DFT results

CrVOF5 in P1 | PBE+U | mean atomic volume 13 Å3/atom
Fe$_{3}$Si in Fm-3m, cubic, pressurized to 20 GPa | DFT-PBE | mean atomic volume 10 Å3/atom; vs experiment: Fe3Si (Fm-3m) at ambient pressure: volume 11.24 Å³/atom (diffraction)
ordered Ba$_{0.5}$Sr$_{0.5}$F$_{2}$ in R-3m, rhombohedral | SevenNet-0+D3(BJ) (machine-learned potential) | mean atomic volume 18 Å3/atom
VO2 in Fm-3m | DFT-PBE | mean atomic volume 9 Å3/atom; vs experiment: VO2 (P21/c): volume 9.79 Å³/atom (diffraction)